Simulation summary

crystal, space group, functional, remark, result, observed
GaAl2CrO6, No. 8, r2SCAN+U, -, theoretical least direct gap 3.04 eV, -
strontium metatantalate (SrTa2O6), No. 15, r2SCAN+rVV10, -, formation energy -3.2 eV per atom, -
SrEu2Cl6, No. 164, r²SCAN, the magnetic order is undecided, largest atomic moment 6.91 μB; magnetisation 0.64 T; lead of parallel spins over the best other order 0.0 meV per magnetic atom, -
Na3GaP2, No. 122, r²SCAN, -, formation energy -0.5 eV per atom, -
dithallium oxide (Tl2O), No. 166, r²SCAN, -, formation energy -0.7 eV per atom, "formation enthalpy -167 kJ/mol (298 K, Kubaschewski thermochemical tables)"
La2YScO6, R3, r²SCAN, -, volume 15 Å³ per atom, -
CoVCl6, No. 146, r2SCAN+U, -, formation energy -1.1 eV per atom, -
Zn3H2Cl4, No. 43, r²SCAN, -, "largest longitudinal piezoelectric stress coefficient 0.03 C/m²; hydrostatic piezoelectric coefficient 0.4 pC/N; largest coupling of a longitudinal thickness vibration 0.1 %; least principal strain coefficient in a field along the polar axis -1.8 pC/N; largest coupling of a shear thickness vibration 0.4 %; largest transverse coefficient e31,f of a clamped film 0.06 C/m²", -
MnFeF4, No. 109, HSE06, -, theoretical least direct gap 3.72 eV, -
TiNiCu, No. 107, PBE, -, theoretical band gap 0.0 eV, -
RbPaF6, No. 163, HSE06, -, theoretical band gap 6.9 eV, -
Pr2Ru2I, No. 194, r²SCAN, -, volume 28 Å³ per atom, -